DFT results

[r2SCAN+U] KNiGa2(PO4)3·2H2O (space group C2/c, no. 15): band gap pressure coefficient = 33.6 meV/GPa, calculated bandgap volume deformation potential α_V = -2.56 eV, relative change in magnetic moment per unit volumetric strain, (dM/M)/(dV/V) = -0.02, bulk modulus −V(∂P/∂V) = 76.3 GPa
[r2SCAN+rVV10] SrGeS3 (space group C2/m): band gap pressure coefficient = -34.8 meV/GPa, calculated bandgap volume deformation potential α_V = 1.37 eV, calculated volume deformation potential of the minimum direct band gap = 2.54 eV, bulk modulus −V(∂P/∂V) = 39.3 GPa
[r2SCAN+rVV10] Ga2SbOCl7 (space group P21/m): band gap pressure coefficient = -190 meV/GPa, calculated bandgap volume deformation potential α_V = 1.93 eV, calculated volume deformation potential of the minimum direct band gap = 1.69 eV, bulk modulus −V(∂P/∂V) = 10.2 GPa
[DFT-r2SCAN] Ca3Si3O8(OH)2 (space group P-1): band gap pressure coefficient = 43.8 meV/GPa, calculated bandgap volume deformation potential α_V = -3.50 eV, calculated volume deformation potential of the minimum direct band gap = -2.99 eV, bulk modulus −V(∂P/∂V) = 79.8 GPa
[DFT-r2SCAN] beta-rubidium silanide: band gap pressure coefficient = -168 meV/GPa, calculated bandgap volume deformation potential α_V = 1.97 eV, calculated volume deformation potential of the minimum direct band gap = 2.05 eV, bulk modulus −V(∂P/∂V) = 11.7 GPa
[DFT-r2SCAN] Cd2AsO4F (space group C2/c, no. 15): band gap pressure coefficient = 38.2 meV/GPa, calculated bandgap volume deformation potential α_V = -3.56 eV, calculated volume deformation potential of the minimum direct band gap = -3.34 eV, bulk modulus −V(∂P/∂V) = 93.1 GPa
[r2SCAN+rVV10] TeSe2 (space group R-3m, no. 166): band gap pressure coefficient = -97.7 meV/GPa, calculated bandgap volume deformation potential α_V = 2.56 eV, calculated volume deformation potential of the minimum direct band gap = 3.89 eV, bulk modulus −V(∂P/∂V) = 26.2 GPa
[DFT-r2SCAN] FeCu4BiPbS6 (space group Pmc21, no. 26): band gap pressure coefficient = 4.5 meV/GPa, calculated bandgap volume deformation potential α_V = -0.30 eV, calculated volume deformation potential of the minimum direct band gap = 0.13 eV, relative change in magnetic moment per unit volumetric strain, (dM/M)/(dV/V) = 0.29, bulk modulus −V(∂P/∂V) = 67.4 GPa
[DFT-r2SCAN] Fr2NaTlF6 (space group Fm-3m): band gap pressure coefficient = 46.1 meV/GPa, calculated bandgap volume deformation potential α_V = -1.74 eV, calculated volume deformation potential of the minimum direct band gap = -1.74 eV, bulk modulus −V(∂P/∂V) = 37.8 GPa
[r2SCAN+rVV10] Y4Te3S4 (space group C2/m): band gap pressure coefficient = -39.8 meV/GPa, calculated bandgap volume deformation potential α_V = 2.25 eV, calculated volume deformation potential of the minimum direct band gap = 2.02 eV, bulk modulus −V(∂P/∂V) = 56.5 GPa
[r2SCAN+U] magnesium manganite (space group Cm, no. 8): band gap pressure coefficient = 2.9 meV/GPa, calculated bandgap volume deformation potential α_V = -0.47 eV, calculated volume deformation potential of the minimum direct band gap = 0.04 eV, relative change in magnetic moment per unit volumetric strain, (dM/M)/(dV/V) = 0.23, bulk modulus −V(∂P/∂V) = 163 GPa [lab value: MgMn2O4 (tetragonal spinel, I41/amd): bulk modulus 156 GPa (high-pressure synchrotron powder XRD)]
[r2SCAN+rVV10] YAsTe (space group Pnma): band gap pressure coefficient = 1.1 meV/GPa, calculated bandgap volume deformation potential α_V = -0.08 eV, calculated volume deformation potential of the minimum direct band gap = -0.55 eV, bulk modulus −V(∂P/∂V) = 71.3 GPa
[r2SCAN+rVV10] InGaSeS2 (space group Cmc21): band gap pressure coefficient = -9.6 meV/GPa, calculated bandgap volume deformation potential α_V = 0.31 eV, calculated volume deformation potential of the minimum direct band gap = 0.82 eV, bulk modulus −V(∂P/∂V) = 32.6 GPa
[r2SCAN+rVV10] C9H6FeO8 (space group P-1, no. 2): band gap pressure coefficient = 37.7 meV/GPa, calculated bandgap volume deformation potential α_V = -0.45 eV, calculated volume deformation potential of the minimum direct band gap = -0.51 eV, bulk modulus −V(∂P/∂V) = 11.8 GPa
[r2SCAN+U] CrAlF6 (space group Fm-3m, no. 225): band gap pressure coefficient = 25.0 meV/GPa, calculated bandgap volume deformation potential α_V = -3.24 eV, calculated volume deformation potential of the minimum direct band gap = -3.24 eV, relative change in magnetic moment per unit volumetric strain, (dM/M)/(dV/V) = 0.06, bulk modulus −V(∂P/∂V) = 129 GPa
[r2SCAN+rVV10] thallium pentasulfide (space group P212121, no. 19): band gap pressure coefficient = -50.5 meV/GPa, calculated bandgap volume deformation potential α_V = 0.99 eV, calculated volume deformation potential of the minimum direct band gap = 0.84 eV, bulk modulus −V(∂P/∂V) = 19.7 GPa
[r2SCAN+rVV10] C12H16FeN2O8 (space group C2/m, no. 12): band gap pressure coefficient = -64.3 meV/GPa, calculated bandgap volume deformation potential α_V = 1.13 eV, calculated volume deformation potential of the minimum direct band gap = 1.13 eV, relative change in magnetic moment per unit volumetric strain, (dM/M)/(dV/V) = -0.14, bulk modulus −V(∂P/∂V) = 17.6 GPa
[DFT-r2SCAN] K4P2S6·4H2O (space group P21/c): band gap pressure coefficient = 20.5 meV/GPa, calculated bandgap volume deformation potential α_V = -0.42 eV, calculated volume deformation potential of the minimum direct band gap = -0.57 eV, bulk modulus −V(∂P/∂V) = 20.6 GPa
[DFT-r2SCAN] CaGeS3O12 (space group R3c, no. 161): band gap pressure coefficient = 186 meV/GPa, calculated bandgap volume deformation potential α_V = -13.3 eV, calculated volume deformation potential of the minimum direct band gap = -13.3 eV, bulk modulus −V(∂P/∂V) = 71.4 GPa
[r2SCAN+rVV10] NbPCl10 (space group P-1, no. 2): band gap pressure coefficient = -46.9 meV/GPa, calculated bandgap volume deformation potential α_V = 0.57 eV, calculated volume deformation potential of the minimum direct band gap = 0.57 eV, bulk modulus −V(∂P/∂V) = 12.2 GPa
[DFT-r2SCAN] VLaS3 (space group Pnma, no. 62): band gap pressure coefficient = 8.7 meV/GPa, calculated bandgap volume deformation potential α_V = -0.78 eV, calculated volume deformation potential of the minimum direct band gap = -0.80 eV, relative change in magnetic moment per unit volumetric strain, (dM/M)/(dV/V) = 0.33, bulk modulus −V(∂P/∂V) = 90.0 GPa
[r2SCAN+rVV10] C4H20MnN4Te2 (space group C2/c): band gap pressure coefficient = -67.6 meV/GPa, calculated bandgap volume deformation potential α_V = 0.92 eV, calculated volume deformation potential of the minimum direct band gap = 0.44 eV, relative change in magnetic moment per unit volumetric strain, (dM/M)/(dV/V) = 0.01, bulk modulus −V(∂P/∂V) = 13.6 GPa
[r2SCAN+rVV10] HfTe2S6 (space group C2/m, no. 12): band gap pressure coefficient = -29.6 meV/GPa, calculated bandgap volume deformation potential α_V = 0.77 eV, calculated volume deformation potential of the minimum direct band gap = 0.65 eV, bulk modulus −V(∂P/∂V) = 25.8 GPa
[DFT-r2SCAN] Ruddlesden-Popper ZrSr2O4 (space group I4/mmm, no. 139): band gap pressure coefficient = 12.7 meV/GPa, calculated bandgap volume deformation potential α_V = -1.64 eV, calculated volume deformation potential of the minimum direct band gap = -0.43 eV, bulk modulus −V(∂P/∂V) = 129 GPa
[r2SCAN+rVV10] C3H10BaNO9P3 (space group P-1, no. 2): band gap pressure coefficient = 82.4 meV/GPa, calculated bandgap volume deformation potential α_V = -3.12 eV, calculated volume deformation potential of the minimum direct band gap = -3.73 eV, bulk modulus −V(∂P/∂V) = 37.9 GPa
[r2SCAN+rVV10] thallium(I) oxide (space group R-3m, no. 166): band gap pressure coefficient = -78.2 meV/GPa, calculated bandgap volume deformation potential α_V = 2.16 eV, calculated volume deformation potential of the minimum direct band gap = 1.54 eV, bulk modulus −V(∂P/∂V) = 27.6 GPa
[r2SCAN+U] Ni4Bi3LaO12 (space group P1, no. 1): band gap pressure coefficient = -10.9 meV/GPa, calculated bandgap volume deformation potential α_V = 1.41 eV, calculated volume deformation potential of the minimum direct band gap = 1.02 eV, relative change in magnetic moment per unit volumetric strain, (dM/M)/(dV/V) = 0.12, bulk modulus −V(∂P/∂V) = 129 GPa
[DFT-r2SCAN] Na2Cd3(P2O7)2 (space group P-1): band gap pressure coefficient = 65.6 meV/GPa, calculated bandgap volume deformation potential α_V = -4.85 eV, calculated volume deformation potential of the minimum direct band gap = -4.85 eV, bulk modulus −V(∂P/∂V) = 73.9 GPa
[r2SCAN+U] In3MnO6 (space group R-3, no. 148): band gap pressure coefficient = -5.1 meV/GPa, calculated bandgap volume deformation potential α_V = 0.84 eV, relative change in magnetic moment per unit volumetric strain, (dM/M)/(dV/V) = 0.20, bulk modulus −V(∂P/∂V) = 166 GPa
[r2SCAN+rVV10] GaCs6Sb3 (space group P21/m, no. 11): band gap pressure coefficient = 224 meV/GPa, calculated bandgap volume deformation potential α_V = -3.34 eV, calculated volume deformation potential of the minimum direct band gap = -3.37 eV, bulk modulus −V(∂P/∂V) = 14.9 GPa
[r2SCAN+rVV10] RuOF2 (space group Immm): band gap pressure coefficient = -20.9 meV/GPa, calculated bandgap volume deformation potential α_V = 1.02 eV, calculated volume deformation potential of the minimum direct band gap = 0.91 eV, relative change in magnetic moment per unit volumetric strain, (dM/M)/(dV/V) = 0.45, bulk modulus −V(∂P/∂V) = 49.0 GPa
[r2SCAN+U] MoVF6 (space group R-3, no. 148): band gap pressure coefficient = 13.8 meV/GPa, calculated bandgap volume deformation potential α_V = -0.38 eV, calculated volume deformation potential of the minimum direct band gap = 0.04 eV, relative change in magnetic moment per unit volumetric strain, (dM/M)/(dV/V) = 0.01, bulk modulus −V(∂P/∂V) = 27.4 GPa